With LDA, we obtain for tetragonal InLiO in P4/mmm, no. 123 (+1.5% biaxial strain in (001), no Poisson relaxation) (remark: without LO-TO splitting) a highest optical phonon frequency at Γ of 381 cm-1. In experiments on CeO2 (Fm-3m), the highest zone-centre phonon is 462 cm⁻¹ (cubic fluorite, powder, Raman spectroscopy). With PBE, we obtain for ceria (CeO2) in Fm-3m (remark: without LO-TO splitting) a highest optical phonon frequency at Γ of 417 cm-1.